DFT results

With PET-OMat-S (machine-learned potential), we obtain for hexagonal ZnS (-2% biaxial strain in the (0001) plane) an atomic volume of 19.7 Å3/atom. In the lab, unstrained ZnS (P63mc) shows a volume of 19.81 Å³/atom (diffraction). Calculations on Cs6OCl4 (R-3c) with PBEsol yield an atomic volume of 37.3 Å3/atom. When it is measured, the volume is 38.18 Å³/atom (diffraction). Calculations on Al3CuTi2 (Cm) with r2SCAN yield an atomic volume of 15.1 Å3/atom. Calculations on ZrTiCo2Si4 (Pm) (+3% biaxial strain in the (100) plane) with CHGNet 0.3.0 (machine-learned potential) yield an atomic volume of 13.8 Å3/atom. With PET-OMAD-S (machine-learned potential), we obtain for PbZrBa2O6 (Fm-3m) an atomic volume of 15.1 Å3/atom. Calculations on FeCoGa2 (P4/mmm) (-2.4% uniaxial strain along [110]) with MACE-MPA-0 (machine-learned potential) yield an atomic volume of 12.1 Å3/atom. With TPSS, we obtain for AlIn2AsSb2 (F222) (+1.5% biaxial strain in the (001) plane) an atomic volume of 25.1 Å3/atom. Calculations on ordered Ge0.3125Si0.6875 (Pm) (+0.5% biaxial strain in the (001) plane) with Tersoff (force field) yield an atomic volume of 21.0 Å3/atom.